compound, symmetry, case, theory, remark, result, lab value
Sr2SnO4, Cmce, -, DFT-PBEsol, -, cell volume per atom 14.8 Å³/atom, -
La3Zn2Al(110) surface, P4/mmm, 7.8 Å thick, r²SCAN+SOC, doubtful, mean density of states in a window of roughly ±0.2 eV centred on E_F 0.776 states/eV per atom, -
Sn5SiGe6, P1, "bismuth-for-tin substitution (Bi_{Sn}) (next to 3 Ge and 1 Sn), substituted fraction x = 1/10", DFT (r2SCAN), -, mean density of states in a window of roughly ±0.4 eV centred on E_F 0.157 states/eV per atom, -
marcasite-type ruthenium dinitride(100) surface, -, 10.2 Å thick, HSEsol+SOC, -, WF 4.51 eV, -
β-B3Si, -, "tin-for-silicon substitution (Sn_{Si}) (site 2 of 2), substituted fraction x = 1/8", DFT-PBEsol, -, energy of substitution 0.96 eV, -
Sc2Al, P6_3/mmc, "zinc-for-aluminum substitution (Zn_{Al}), substituted fraction x = 1/12", DFT-PBEsol, -, energy of substitution 0.30 eV, -
fergusonite lanthanum niobate(110) surface, -, 9.8 Å thick, hybrid DFT (HSE06), -, calculated lowest direct band-gap energy E_dir 5.322 eV, "LaNbO4 (C2/c): optical gap 4.35 eV (from a fit that allows for excitons, at an unstated temperature, by diffuse reflectance, on a powder)"
Zr3MoN6, Cmc2_1, -, DFT (r2SCAN), doubtful, hole eff. mass (directional harmonic avg.) 1.791 m_0, -
Ga2AlP3, C222, -, DFT (r2SCAN), -, cell volume per atom 20.3 Å³/atom, -
CdHg3SeTe3, R3m, "Sb substituting for Te, 1 in 12", DFT (r2SCAN), -, a 9.131 Å; c-axis length 11.21 Å; average bond length at the dopant site (4 nearest neighbors) 2.731 Å; ΔV/V (per-atom volumes) -0.344 %, -
Y2ScIrGa3SnGe, Pm, -, DFT (r2SCAN), -, transverse elastic wave velocity in the polycrystal 2.794 km s⁻¹; Debye temperature Θ_D from the average sound velocity 340.2 K, -
tricalcium aluminate (Ca3Al2O6), I4/mmm, "(101) face, 7.2 Å thick", hybrid DFT (HSE06), -, valence band maximum below the vacuum level 6.01 eV, -
Ba2YPd3Sb4, C222, "Sn substituting for Sb (site 2 of 3), 1 in 12", DFT-PBEsol, -, energy of substitution 0.07 eV, -
CoAl12, Im-3, "(001) surface, 3.7 Å film", DFT (LDA), doubtful: it includes the strain energy of another functional's geometry, specific surface energy 1.23 J/m2, -
FrAlPo2(001) surface, C2/c, 12.3 Å thick, DFT-PBEsol, -, valence band maximum below the vacuum level 4.63 eV, -
TiSn3S7Se, R3m, "chlorine-for-sulfur substitution (Cl_{S}) (site 3 of 3), substituted fraction x = 1/14", DFT-PBEsol, -, energy of substitution -0.81 eV, -